Simulation summary

ordered Ta<sub>0.5</sub>Nb<sub>0.5</sub>S<sub>0.5</sub>Se<sub>1.5</sub> (P3m1), neutral S<sub>Ta</sub> (next to 6 Se), 36 atoms/cell; PBE+D3(BJ); mean outward displacement of first-shell atoms from the defect site: 0.086 Å; max. displacement of host atoms: 0.207 Å
LaYO3 (P3m1), (11-20) surface, 5.7 Å film; GGA-PBE; ⟨d<sub>NN</sub>⟩: 2.195 Å; film thickness (nucleus to nucleus): 4.382 Å; shortest interatomic distance: 2.071 Å
Zn2Al3 (C2/m), (001) surface, 17.9 Å film; GGA-PBEsol; E<sub>surf</sub>: 1.1 J/m2
PbTi<sub>2</sub>SnO<sub>6</sub> (P4mm), F<sub>O</sub> (1-fold site), 16.7% F doping; rSCAN; calculated largest spacing between adjacent energy levels near the Fermi level: 1.248 eV; calculated electronic gap between occupied and empty levels: 0.000 eV
HfNiSi<sub>2</sub>(100) (Pmn2<sub>1</sub>), 3.8-Å-thick slab; vdW-DF (remark: doubtful: it includes the strain energy of another functional's geometry); E<sub>surf</sub>: 1.3 J/m2
rock-salt LiCl (Fm-3m), (001) surface, 15.4 Å film; GGA-PBEsol; ionization energy: 7.1 eV
L11 NiCu(10-10), 4.3-Å-thick slab; DFT-LDA; calculated energy gap: 0.0 eV
Li<sub>2</sub>TaSbN<sub>4</sub>(010) (C2/m), 4.6-Å-thick slab; DFT-LDA; WF: 4.9 eV
ordered Ta<sub>0.5</sub>Nb<sub>0.5</sub>C (P4/mmm); PET-OMAD-S (machine-learned potential) (remark: without LO-TO splitting); highest optical phonon frequency at Γ: 606 cm^-1
Hf4Zr3ScSi4Ge4 (Cm); RPBE (remark: doubtful: it includes the strain energy of another functional's geometry); excess enthalpy over a mechanical mixture of Pmn21 HfZrSiGe and Pmn21 HfScSiGe: -0.851 meV atom⁻¹
Ga<sub>6</sub>Te<sub>5</sub>S, 2D form; HSE06@PBE; calculated energy gap: 2.2 eV
TiAl(100) (P4/nmm), 9.8-Å-thick slab; DFT-LDA; density of states within about 0.2 eV of the Fermi energy: 1.008 states/eV per atom
paraelectric LiNbO<sub>3</sub>; GGA-PBEsol; E<sub>f</sub>: -2.7 eV per atom; vs expt.: LiNbO3 (rhombohedral, R3c): formation enthalpy = -1342 kJ/mol (powder, 298 K, oxide melt solution calorimetry with thermochemical cycle)
Al<sub>3</sub>P<sub>2</sub>As (P1), neutral Al<sub>i</sub>, 24 atoms/cell; LAK (remark: doubtful); total magnetic moment per cell: 0.334 μ_B; maximum local spin moment: 0.010 μ_B
ordered InAl<sub>0.5</sub>Ga<sub>0.5</sub>S<sub>3</sub> (R3); GGA-PBE; CBM effective mass: 0.09 m_0
ordered Si<sub>0.5</sub>Ge<sub>0.25</sub>Sn<sub>0.25</sub>(11-20) (R3m), 8.2 Å layer with hydrogen surface passivation; r²SCAN; calculated energy gap: 1.4 eV